Computed values

r2SCAN gives AgK5As2 (#166) a cell volume per atom of 32.3 A^3/atom. PBEsol predicts that ordered Mg0.25Cd0.75O (#65) (Immm order) has an E_f of -1.44 eV per atom. PET-OMat-S (machine-learned potential) gives Al4Nb2Gd (#139) a bulk modulus B0 of 99 GPa. PBEsol predicts that ordered Ba1.5Sr0.5FeO3 (#5) has a cell volume per atom of 16.0 A^3/atom. SevenNet-l3i5 (machine-learned potential) predicts that ordered Cd0.2Mg0.8Se0.2Te0.8 (#44) has a cell volume per atom of 33.4 A^3/atom. DD-RSH-CAM predicts that C7H8N4Te (#4) has a calculated direct band gap of 3.509 eV. optPBE-vdW predicts that Hg4BeTe5 (#82) (+2.4% biaxial strain in the (001) plane) has a cell volume per atom of 34.4 A^3/atom. EAM (force field) gives Pt5Ni4Ti (#123) (remark: without LO-TO splitting) a maximum zone-center phonon frequency (no LO-TO splitting) of 249 cm^-1. r2SCAN gives HMnOBr (Pmc21) (on the lattice of HMnOCl) a calculated VBM–CBM gap of 2.88 eV. r2SCAN predicts that Pd2VGe (#139) (remark: not the ground state) has a net magnetic moment μ of 0.31 μB/atom. r2SCAN predicts that CuCo3Al2 (P4/mmm) (remark: doubtful: it relaxed to a cell whose proportions differ from the given one's by over 8%) has a net magnetic moment μ of 0.51 μB/atom. rev-vdW-DF2 gives NbZr3Se6Te2 (P3m1) an E_f of -0.99 eV per atom. HSE06 gives ZnRuBa2O6 (#225) (remark: not the ground state) a lowest zone-centre optic mode frequency (negative when imaginary) of -133.7 cm^-1. PBEsol predicts that Mg2ZnCoF8 (P-1) (+2.25% shear strain between [100] and [001]) has a maximum site-projected spin moment of 2.544 μ_B, a strain energy of 1.333 meV atom⁻¹ and a shear component of the stress tensor of 1.682 GPa. AM05 gives Sn2Y (#63) (+2.4% biaxial strain in the (001) plane) an electronic density of states near the Fermi level (within about 0.2 eV) of 0.489 states/eV per atom. LDA predicts that CuFeSi (#63) has an electronic density of states near the Fermi level (within about 0.4 eV) of 0.611 states/eV per atom and a maximum site-projected spin moment of 1.255 μ_B. SCAN+rVV10 gives Ca2Ir2Al (Immm) (-1.5% uniaxial strain along [001]) a calculated VBM–CBM gap of 0.00 eV. optB86b-vdW gives gupeiite (triiron silicide) a cell volume per atom of 10.8 A^3/atom. Experiment gives Fe3Si (Fm-3m) a volume of 11.24 Å³/atom (diffraction). PBEsol predicts that Co5Y2P2 (#123) has a cell volume per atom of 13.5 A^3/atom. SevenNet-0 (machine-learned potential) predicts that BiBaSbO6 (#149) (on the lattice of BaBiAsO6) has a shear modulus (VRH average) of 33.13 GPa, an E_Hill of 89.94 GPa, a c11 of 195.7 GPa, a c12 of 121.5 GPa, a c13 of 76.06 GPa and a c33 of 100.3 GPa. HSE06 predicts that InLi6Ba2 (#164) (+3% uniaxial strain along [0001]) has a calculated VBM–CBM gap of 0.00 eV. vdW-DF2 predicts that Ge2S3 (#148) has a calculated VBM–CBM gap of 0.33 eV. N12 gives Zn4Cu2Sc8MgLi (#10) an electronic density of states near the Fermi level (within about 0.4 eV) of 1.016 states/eV per atom. HSE06+D3 predicts that C10H6Se2 (P-1) has an a-axis length of 5.727 Å, a b-axis length of 7.958 Å, a lattice constant c of 10.01 Å, a density of 2.143 g/cm3 and a mean distance to the closest neighbouring atom of 1.237 Å. HSE06 predicts that AgHg2GaS2Se2 (Cm) has an average nearest-neighbor distance at the 4-coordinate Hg site of 2.648 Å. revTPSS predicts that Hf2MoCd (P4/mmm) has an E_f of -0.13 eV per atom. MACE-MPA-0 (machine-learned potential) predicts that Ca2IrGaO6 (C2/m) has a shear modulus (VRH average) of 44.93 GPa, an E_Hill of 122.4 GPa, a Poisson's ratio (Voigt–Reuss–Hill average) of 0.362, a longitudinal wave velocity of the polycrystalline aggregate of 5.791 km/s, an aggregate shear-wave velocity VS of 2.690 km/s and a Debye temperature (elastic) of 397.1 K. rVV10 gives MoHf4S8Te2 (#156) a bulk modulus B0 of 37 GPa. RPA@PBEsol gives AlIr2Nb (#225) (remark: doubtful: it includes the strain energy of another functional's geometry) an E_f of -0.53 eV per atom. optPBE-vdW predicts that Y2Mg3O6 (#160) has a calculated VBM–CBM gap of 2.49 eV. PBEsol gives AuK5O2Se (#123) (remark: doubtful) a harmonic average of the effective mass of holes over crystal directions of 2.045 m_0. LDA predicts that Au2Mo3 (#139) has an electronic density of states near the Fermi level (within about 0.2 eV) of 0.739 states/eV per atom.